Calculated properties

compound & space group & case & theory & result & measured \\
\hline
(0001)-oriented ilmenite-type TiZnO3 surface & #148 & 9.2 Å thick film & HSEsol & ionisation energy 7.46 eV & - \\
RuCoSi2Sb2 & R3m & (11-20) surface, 8.3 Å film & DFT-PBEsol & calculated band gap Eg 0.00 eV & - \\
TiO2 & Pnma & (001) surface, 4.5 Å film & MACE-MPA-0 (machine-learned potential) & surface energy per unit area 0.86 J m-2 & TiO2 (rutile, P42/mnm): mean surface energy 2.2 J/m² (anhydrous surface) \\
hexagonal BN & #187 & - & DFT-r2SCAN & calculated lowest direct bandgap 5.089 eV & BN (hexagonal (h-BN), P63/mmc): smallest direct gap 6.45 eV (film, doped, 300 K, photocurrent excitation spectroscopy) \\
Pd3P2S8 & P-3m1 & In substituting for Pd, 16.7% In & PBE+D3(BJ) & unit cell dimension a 6.756 Å; length of lattice vector c 7.381 Å; ⟨d⟩ from the doped site to its 4 NNs 2.779 Å; volumetric strain based on volume per atom 1.657 % & - \\
MgGeO3 & C2/m & neutral Ge-on-Mg antisite, 30-atom cell & HSE06@PBE & calculated width of the largest electronic gap close to EF 2.133 eV; calculated E_gap (HOMO-LUMO) 1.956 eV & undoped MgGeO3 (Pbca): optical gap 5.68 eV (polycrystal, 295 K, diffuse reflectance) \\
rhombohedral ordered Ga1.5Al0.5O3 & #146 & neutral Al vacancy, 40-atom cell, chemical potentials of the pure elements & DFT-PBE & E_f 11.76 eV & - \\
(100)-oriented monoclinic ZnSn2O3 surface & #12 & 13.3 Å thick film & DFT (LDA) & electron affinity χ 3.29 eV & - \\